First-principles data

## Na2AgTl3S6 (space group C2/m), +0.75% biaxial strain in the (001) plane
SCAN+rVV10 results
calculated smallest direct gap: 0.288 eV

## AgPd3Sc2 (space group P4mm)
PBEsol results
volume: 16.8 Å³/atom

## BiNaCs2 (space group P6_3/mmc)
PBEsol results
calculated smallest direct gap: 0.189 eV

## Co7Cu (space group P-6m2)
HSE06 results
remark: doubtful: the cell isn't fully relaxed
volume: 12.1 Å³/atom

## CuSF (space group C2/m)
HSE12s results
calculated band gap: 0.00 eV

## Al4CuPt2 (space group I4/mmm)
PET-OMat-S (machine-learned potential) results
elastic constant C44: 25.40 GPa
Poisson's ratio (Hill average): 0.352
longitudinal speed of sound in a polycrystal: 4.336 km/s
transverse speed of sound in a polycrystal: 2.072 km/s
elastic Debye temperature: 280.4 K

## Ga2ZrFe2 (space group I4/mmm)
LDA results
remark: doubtful: it includes the strain energy of another functional's geometry
formation energy: -0.28 eV/atom

## beta-FeB (space group Pnma)
PBEsol results
lattice constant a: 5.354 Å
lattice constant b: 2.940 Å
lattice constant c: 3.969 Å
density: 7.086 g/cm³
mean distance to the nearest neighbour: 1.958 Å
lab value: a = 5.501, b = 2.948, c = 4.06 Å (powder X-ray diffraction, on the paper's own axes), density = 6.75 g/cm³